* Al2TeSe (R3m): PBE+D3(BJ) hole eff. mass (directional harmonic avg.) 0.341 m₀
* Ir<sub>2</sub>MgO<sub>4</sub> (Fd-3m), +1% biaxial strain in the (001) plane: HSE06@PBE theoretical min. direct gap 2.653 eV
* Ge<sub>2</sub>MgSc (Amm2), -1.6% biaxial strain in the (001) plane: GGA-PBEsol cell volume per atom 18.4 Å3/atom
* Ta<sub>2</sub>W (Fmmm): EAM (force field) lowest ω<sub>opt</sub>(Γ) (< 0 if imaginary) 76.08 1/cm
* ordered Sc<sub>0.5</sub>Al<sub>0.5</sub>N (P4/mmm): MACE-MPA-0 (machine-learned potential) lowest ω<sub>opt</sub>(Γ) (< 0 if imaginary) 120.7 1/cm
* N<sub>4</sub>ScTi<sub>3</sub> (Pm-3m), -1% biaxial strain in the (001) plane: PET-OMAD-S (machine-learned potential) cell volume per atom 9.5 Å3/atom
* Ag<sub>2</sub>KPS<sub>4</sub> (I-42m): GGA-PBE cell volume per atom 23.4 Å3/atom; vs experimental value: volume = 22.56 Å³/atom (diffraction)
* BaSrNiWO6 (F-43m, cubic), ε_[001] = +1.6%, uniaxial: HSE magnetization M 0.20 μ_B/atom
* Al<sub>2</sub>GaN<sub>3</sub> (P3m1), +0.5% biaxial strain in the (0001) plane: PET-MAD-S 1.6 (machine-learned potential) strain energy 0.727 meV/atom, mean in-plane normal stress in the tension-positive convention 2.150 GPa
* Ruddlesden-Popper Ba<sub>3</sub>S<sub>7</sub>Zr<sub>2</sub> (I4/mmm), -0.8% biaxial strain in the (001) plane: PET-MAD-S 1.6 (machine-learned potential) cell volume per atom 26.6 Å3/atom; vs experimental value: unstrained Ba3S7Zr2 (I4/mmm): volume = 26.55 Å³/atom (295 K, diffraction)
* Bi2Te3, sheet, -1% biaxial strain in its plane: PBE+D3(BJ) E<sub>vac</sub> − E<sub>VBM</sub> 5.35 eV
* Al<sub>2</sub>GaO<sub>6</sub>Sc (R3), +3% biaxial strain in the (0001) plane: GGA-PBE cell volume per atom 10.3 Å3/atom
* GdGe2Ir4 (P42/mnm): PBE+U maximum local spin moment 6.880 μ_B
* Bi<sub>2</sub>Sb<sub>4</sub>Te<sub>9</sub>, atomically thin sheet, +2% biaxial strain in its plane: rSCAN electron effective mass m* 0.10 m₀
* GeInLa (P-6m2): GGA-PBE DOS within ~0.2 eV of E<sub>F</sub> 0.289 states/eV per atom, mean carrier speed at the Fermi energy 4.755 10⁵ m/s
* B2 TiRu (Pm-3m): rSCAN DOS within ~0.2 eV of E<sub>F</sub> 0.231 states/eV per atom, mean carrier speed at the Fermi energy 7.430 10⁵ m/s
* InSc3O6 (Cm): rSCAN (remark: doubtful: it includes the strain energy of another functional's geometry) formation energy per atom -3.29 eV atom⁻¹
* O<sub>3</sub>PbTi (Pm-3m): r2SCAN+SOC (remark: doubtful) electron effective mass m* 0.69 m₀
* TiSi (Cmmm), started as Cmmm: DFT-LDA DOS within ~0.2 eV of E<sub>F</sub> 0.551 states/eV per atom, energy per atom referenced to the Pnma structure 228.8 meV/atom
* Ta2SiGe (Pmmm), at 1.5 GPa: rSCAN theoretical band gap 0.00 eV
* CNTa<sub>2</sub> (C2/m): vdW-DF-cx DOS within ~0.2 eV of E<sub>F</sub> 0.306 states/eV per atom
* CrNaO<sub>2</sub> (C2/m): GGA-PBE maximum local spin moment 2.733 μ_B
* AlAs<sub>2</sub>Ga<sub>2</sub>P (P3m1), +0.75% biaxial strain in the (11-20) plane: GFN1-xTB (tight binding) cell volume per atom 23.1 Å3/atom
* Mo<sub>2</sub>NbW<sub>2</sub> (Fmmm): PET-MAD-S 1.6 (machine-learned potential) formation energy per atom -0.02 eV atom⁻¹